Simulation summary

## CsB3O5 (Cc)
r2SCAN results
energy of formation: -2.59 eV per atom

## CrNiRh (Ama2)
r2SCAN results
density: 9.55 g/cm³
cohesive energy: 4.55 eV/atom
states at Fermi level: 1.135 per eV per atom

## Cs4Au2SbP (Amm2)
r2SCAN results
volume: 38.9 Å³ per atom

## LiSrP (P-62m)
PBE results
energy of formation: -0.98 eV per atom

## La3SbSe3 (Cc)
r2SCAN+rVV10 results
volume: 28.1 Å³ per atom

## LaIr2Si2 (P4/nmm)
PBE results
energy of formation: -1.02 eV per atom

## VO2(M1) (P21/c)
r2SCANh results
volume: 9.8 Å³ per atom
experimental value: volume = 9.84 Å³/atom (diffraction)

## Ag2CoSe2 (Ibam), element: Co
r2SCAN+U+V (U and V by linear response) results
largest moment of an atom by r2SCAN+U+V: 2.54 μB

## Pb2FeTaO6 (C2)
r2SCAN+U results
net moment: 0.00 μB per atom

## Mn2SbN3 (Cmc21)
r2SCAN results
volume: 13.6 Å³ per atom

## Li3V2O5 (P1)
r2SCAN+U results
volume: 8.6 Å³ per atom

## MgNiB (Pnma)
PBE results
volume: 11.2 Å³ per atom

## KI3 (Amm2)
HSE06 results
theoretical least direct gap: 1.45 eV

## W2RuB2 (Immm)
r2SCAN results
bulk modulus: 344 GPa

## Mn2TeO6 (P42/mnm)
r2SCAN+U results
net moment: 0.00 μB per atom

## AlPO4 (P-3)
r2SCAN+rVV10 results
volume: 24.5 Å³ per atom
experimental value: AlPO4 (P3221): volume = 12.88 Å³/atom (298 K, diffraction)

## VRu4Be3 (Im-3m)
r2SCAN results
density: 8.78 g/cm³
cohesive energy: 5.41 eV/atom
states at Fermi level: 0.68 per eV per atom

## Bi2O2IBr (P4/nmm)
HSE06+D3 results
theoretical least direct gap: 2.83 eV
density: 8.40 g/cm³

## LiLuGe2O6 (R3)
r2SCAN results
theoretical band gap: 4.90 eV

## KF2 (I4/mmm)
r2SCAN+rVV10 results
bulk modulus: 26 GPa

## NaAg3S2 (R-3m)
r2SCAN results
energy of formation: -0.45 eV per atom

## Ra2PtI2 (Pnma)
r2SCAN+rVV10 results
density: 7.36 g/cm³
energy above competing phases: 85 meV/atom
cohesive energy: 3.92 eV/atom

## CsCl-type LaZn (210)
r2SCAN results
surface energy: 1.01 J/m²

## SbSI3Cl6 (R-3m)
r2SCAN+D4 results
density: 3.49 g/cm³
energy above competing phases: 144 meV/atom

## AcCuSn (P63/mmc)
r2SCAN results
shear modulus: 39.2 GPa
Young's modulus: 98.2 GPa

## Ni6PdPt (P-6m2)
PBE results
density: 11.16 g/cm³
energy above competing phases: 33 meV/atom
cohesive energy: 4.73 eV/atom
states at Fermi level: 2.17 per eV per atom

## CsPt2O6 (Fd-3m)
r2SCAN results
volume: 14.6 Å³ per atom

## KAuTe (Pmma)
r2SCAN results
energy of formation: -0.76 eV per atom

## LiCrSe2 (P63/mmc)
r2SCAN results
net moment: 0.00 μB per atom

## KNaS (Fddd)
HSEsol results
energy of formation: -1.13 eV per atom

## Ba2FeO4 (C2/m)
r2SCAN results
energy of formation: -2.41 eV per atom

## YCu2BS4 (I-42m)
r2SCAN results
energy of formation: -0.97 eV per atom